DFT results

We ran r2SCAN meta-GGA on ZnCd2MgSe4 in No. 82 and found that its E_form is -0.96 eV atom⁻¹.
We ran r2SCAN meta-GGA on Rh4Ca10O in No. 2 (NSP calculation) and found that its E_form is -0.67 eV atom⁻¹.
We ran r2SCAN meta-GGA on DyTaC2 in R-3m and found that its E_form is -0.66 eV atom⁻¹.
We ran r2SCAN meta-GGA on HgSr35Ba18O54 in No. 1 and found that its E_form is -2.83 eV atom⁻¹.
When Cs2S2 in Immm is calculated with r2SCAN+rVV10, the E_form is -1.15 eV atom⁻¹.
When BiAgPd2 in No. 225 is calculated with r2SCAN meta-GGA, the E_form is -0.19 eV atom⁻¹.
When V2Ti2ZnN3 in No. 194 is calculated with r2SCAN meta-GGA, the E_form is -1.36 eV atom⁻¹.
We ran r2SCAN meta-GGA on Ta32SnSr7O88 in No. 149 and found that its E_form is -3.18 eV atom⁻¹.
When skippenite (Bi2TeSe2) is calculated with optB86b-vdW, the E_form is -0.30 eV atom⁻¹. Measurements on it find a formation enthalpy of -128 kJ/mol, or -0.265 eV/atom.
We ran r2SCAN+U on CaMg4Fe3P16O48 in P-1 and found that its E_form is -2.55 eV atom⁻¹.
We ran r2SCAN meta-GGA on 4H-SnS2 in No. 186 and found that its E_form is -0.49 eV atom⁻¹. Experimentally, SnS2 (P-3m1) has a formation enthalpy of -154 kJ/mol, or -0.532 eV/atom (298 K).
When Zr2CBi in No. 194 is calculated with r2SCAN meta-GGA, the E_form is -0.76 eV atom⁻¹.
When AlFe3Si2 in No. 164 is calculated with r2SCAN meta-GGA, the E_form is -0.28 eV atom⁻¹.
We ran r2SCAN meta-GGA on RhCa in No. 63 and found that its E_form is -0.35 eV atom⁻¹.
When Al2MgSe4 in No. 166 is calculated with rev-vdW-DF2, the E_form is -0.98 eV atom⁻¹.
We ran HSEsol on Ge38Sb7AsI8 in No. 146 and found that its E_form is -0.10 eV atom⁻¹.
When In15Cd8RhGe8As32 in No. 1 is calculated with r2SCAN+rVV10, the E_form is -0.21 eV atom⁻¹.
When chalcopyrite CuInS2 in I-42d is calculated with r2SCAN meta-GGA, the E_form is -0.65 eV atom⁻¹. In the lab, CuInS2 (I-42d) shows a formation enthalpy of -221.7 kJ/mol.
When Mn3Ge5Br16 in No. 8 is calculated with r2SCAN meta-GGA, the E_form is -0.81 eV atom⁻¹.
We ran r2SCAN meta-GGA on CaCu4Al6 in P-6m2 and found that its E_form is -0.29 eV atom⁻¹.
When CuC2N3H2 in P-1 is calculated with r2SCAN+rVV10, the E_form is 0.06 eV atom⁻¹.
We ran HSE06+D3 on GeSiSe3 in No. 14 and found that its E_form is -0.28 eV atom⁻¹.
We ran r2SCAN meta-GGA on spinel Sc2MgTe4 and found that its E_form is -1.33 eV atom⁻¹.
When CaHg15Be16Te32 in I-4 is calculated with HSEsol, the E_form is -0.40 eV atom⁻¹.